Formula; Symmetry; Case; experiment; Theory; Remark; Result
lead selenide (PbSe); -; 2D form, biaxial strain ε∥ = +2%; -; DFT-LDA; -; lowest optical-branch frequency at the BZ center (negative for an imaginary mode) -30.26 cm⁻¹
ordered W0.75Mo0.25O3; P4, no. 75; (100) plane strained biaxially by -3%, remaining dimensions unchanged; -; PET-OMat-S (machine-learned potential); -; "strain energy 21.95 meV atom⁻¹; avg. in-plane stress (+ = tension) -9.395 GPa"
palladium niobium selenide (Pd3Nb2Se8); Pbam, no. 55; -; -; GGA-PBE; -; mean atomic volume 24.3 Å³ per atom
wurtzite InP; -; P = 1 GPa; -; GGA-PBEsol; -; lowest optical-branch frequency at the BZ center (negative for an imaginary mode) 48.79 cm⁻¹
wurtzite ZnSe; P63mc; -; band gap 2.8 eV (wurtzite, 300 K, direct); GW (G0W0 from PBE); -; theoretical minimum direct energy gap 2.150 eV
chromium iron arsenide (CrFeAs); P-62m, no. 189; -; ordered moment 1.38 μB (single crystal, for Cr, 2.5 K, single-crystal neutron diffraction); r²SCAN; not the ground state; "D(E) averaged from about 0.2 eV below to about 0.2 eV above EF 0.911 states/eV per atom; spin polarization near the Fermi level -42.58 %; largest on-site spin moment 2.892 Bohr magnetons"
ordered Cd0.8Hg0.2Se; Cm, no. 8; -; -; SCAN; doubtful: it includes the strain energy of another functional's geometry; formation enthalpy -0.59 eV per atom
intermetallic HfTiNi2Sn2; Pmn21, no. 31; biaxially strained by +1.5% in the (100) plane; -; HSE03; -; theoretical VBM–CBM gap 0.34 eV
lithium niobium silver oxide (LiNb2AgO6); R32, no. 155; +1% strain applied along the [0001] axis; -; GGA-PBEsol; -; "a-axis length 5.317 angstrom; lattice parameter c 13.93 angstrom; volumetric mass density 5.796 g cm⁻³; avg. NN distance rNN 2.023 angstrom; distance from niobium to the closest atom in its first coordination shell 1.982 angstrom; distance from niobium to the furthest atom in its first coordination sphere 1.998 angstrom"
SnGeS2; Pmc21; on the lattice of SnGeSe2; -; DFT-LDA; doubtful; mh* (harmonic average over directions) 0.739 m_0
hcp Al; P63/mmc, no. 194; (0001) plane strained biaxially by +1%, remaining dimensions unchanged; -; PET-OMat-S (machine-learned potential); -; "strain energy 2.007 meV atom⁻¹; avg. in-plane stress (+ = tension) 1.897 GPa"
tantalum niobium sulfide (TaNbS5); Amm2, no. 38; -; -; SevenNet-l3i5 (machine-learned potential); "doubtful: it relaxed to a cell whose proportions differ from the given one's by over 8%; without LO-TO splitting"; highest optical phonon frequency at Γ 375 cm⁻¹